First-principles data

- dicobalt boride [I4/mcm], substitutional Zr on the Co site (Zr_Co), on 1 of 16 sublattice sites: GGA-PBEsol density of states within about 0.4 eV of the Fermi level 0.972 states/eV per atom, spin polarisation near the Fermi level -40.50 %, net spin moment of the cell 11.19 μB, largest spin moment on one atom 1.345 μB
- ordered PtGe₀.₅Si₀.₅ [P2₁/m], neutral N interstitial defect (Nᵢ), 32-atom simulation cell, with respect to the elemental phases: r²SCAN formation energy 1.90 eV
- Ti2Ta [P6/mmm]: EAM (force field) elastic constant C44 14.99 GPa, Poisson's ratio (Hill average) 0.375, longitudinal speed of sound in a polycrystal 4.406 km/s, transverse speed of sound in a polycrystal 1.972 km/s, elastic Debye temperature 252.2 K
- Mo₄RuRh₇Co₄ [Fmm2]: r²SCAN computed band gap 0.00 eV
- Ni5In [Cmmm], (100) surface, 7.3 Å film: PET-OMat-S (machine-learned potential) surface energy 1.86 J/m²
- ordered Sr₁.₅Ca₀.₅Zn (110) [P4/mmm], film thickness 8.2 Å: r²SCAN work function 2.73 eV
- Ti₂NiAs (010) [P2₁/m], film thickness 7.1 Å: r²SCAN mean distance to the nearest neighbour 2.371 Å, distance between the film's outermost nuclei 5.781 Å, shortest distance between two atoms 2.316 Å
- In5As3S3 [Pm], Sb substituting for S (2-fold site), 1 in 9: r²SCAN lattice constant a 4.177 Å, lattice constant b 12.80 Å, lattice constant c 6.031 Å, mean distance from the doped site to its 2 nearest neighbours 2.717 Å, change in volume per atom 2.385 %
- cadmium(II) oxide [Pm3̄n]: MACE-MPA-0 (machine-learned potential) volume 21.0 Å³ per atom [experimental value: CdO (Fm-3m): volume 12.95 Å³/atom (diffraction)]
- CaHgBr₂ (112̄0) [R3̄m], film thickness 10.4 Å: MS-PBEl electron affinity 2.15 eV
- Sc₄Pt₂AgCu [R3̄m]: r²SCAN density of states within about 0.4 eV of the Fermi level 0.623 states/eV per atom
- Ni₄Cu₄Zn (001) [I4/mmm], film thickness 5.3 Å: r²SCAN computed band gap 0.00 eV
- TaSnSe2 [P-6m2]: rVV10 density of states within about 0.2 eV of the Fermi level 0.420 states/eV per atom, mean Fermi velocity 4.628 10⁵ m/s
- Hf₄Zr₂AlAs₂ [Amm2]: MS-B86bl density of states within about 0.4 eV of the Fermi level 0.416 states/eV per atom, energy of mixing from Zr6AlAs2 and Hf6AlAs2 in the P-62m structure 32.46 meV/atom
- La₂Pt₄AlGe₃ [P4̄m2], neutral missing La atom (v_La), 30-atom host supercell: r²SCAN mean outward shift of the defect site's first shell of neighbours -0.023 Å, largest shift of a host atom 0.114 Å
- V₅Ge [Cmmm]: GGA-PBEsol (remark: without LO-TO splitting) highest zone-center phonon frequency 328 cm⁻¹